Calculated properties

At the SevenNet-l3i5 (machine-learned potential) level, EuGaAl3 [I-4m2] (-2% biaxial strain in the (001) plane) shows a V/N of 21 Å³/atom.

At the PBEsol level, AlGaInAs3 [P3m1, #156] shows a V/N of 25 Å³/atom.

According to PBEsol, MnSe [Cmc2_1, #36] has a V/N of 23 Å³/atom. When MnSe (P63mc) is measured, the volume is 24.70 Å³/atom (diffraction).

According to PBE, Mn6Pt5Ni [Pmmm] has a V/N of 15 Å³/atom.

At the PET-OMat-S (machine-learned potential) level, tetragonal rutile SnO2 shows a V/N of 13 Å³/atom. Experimentally, it has a volume of 11.91 Å³/atom (diffraction).

At the PBE level, MoW3B8 [P3m1, #156] shows a V/N of 9 Å³/atom.

According to SevenNet-0+D3(BJ) (machine-learned potential), Ga2TeSe [R3m] has a V/N of 27 Å³/atom.

At the PET-OMat-S (machine-learned potential) level, VHf [P-6m2, #187] (at 20 gigapascals) shows a V/N of 16 Å³/atom.

According to MACE-MPA-0 (machine-learned potential), rock-salt InSe [Fm-3m] has a V/N of 26 Å³/atom.

At the r²SCAN level, ZrSnSe4 [I-4, #82] shows a V/N of 33 Å³/atom.

At the PBE+D3(BJ) level, Na2ClBr [R-3m, #166] shows a V/N of 24 Å³/atom.

At the LDA level, MgSnP2C2 [Pmm2] (remark: doubtful: it relaxed to a cell whose proportions differ from the given one's by over 8%) shows a V/N of 18 Å³/atom.